ZrTeS2 [No. 11] by HSE06 → calculated min. direct gap 0.82 eV, calculated fundamental gap including spin–orbit effects 0.60 eV, calculated minimum direct band gap with spin-orbit coupling 0.85 eV
C8H14N6S2Zn [No. 2] by HSE06 → calculated min. direct gap 2.66 eV, calculated fundamental gap including spin–orbit effects 2.51 eV
Cs2TlRhF6 [No. 225] by HSE06 → calculated min. direct gap 4.37 eV, calculated fundamental gap including spin–orbit effects 4.08 eV, calculated minimum direct band gap with spin-orbit coupling 4.10 eV
KMoF6 [Immm] by HSE06 → calculated min. direct gap 2.20 eV
SrMnOS [No. 62] by r2SCAN → calculated min. direct gap 2.66 eV
ammonium squarate ((NH4)2C4O4) [No. 14] by HSE06 → calculated min. direct gap 4.31 eV, calculated fundamental gap including spin–orbit effects 4.19 eV
CaZn3O4 [No. 8] by HSE06 → calculated min. direct gap 3.03 eV, calculated fundamental gap including spin–orbit effects 3.01 eV
PdSiS3 [C2/m] by HSE06 → calculated min. direct gap 2.63 eV, calculated fundamental gap including spin–orbit effects 2.32 eV
KAgCdS2 [No. 13] by HSE06 → calculated min. direct gap 3.42 eV, calculated fundamental gap including spin–orbit effects 2.97 eV [experiment: KAgCdS2 (alloy, P-3m1): band gap = 1.92 eV (diffuse reflectance)]
Rb3PtO2 [No. 58] by HSE06 → calculated min. direct gap 1.74 eV
ordered Na2Se0.8S0.2 [No. 87] by HSE06 → calculated min. direct gap 3.13 eV, calculated fundamental gap including spin–orbit effects 3.02 eV, calculated minimum direct band gap with spin-orbit coupling 3.02 eV
Fr2MnBr5 [No. 107] by HSE06 → calculated min. direct gap 1.60 eV, calculated fundamental gap including spin–orbit effects 1.17 eV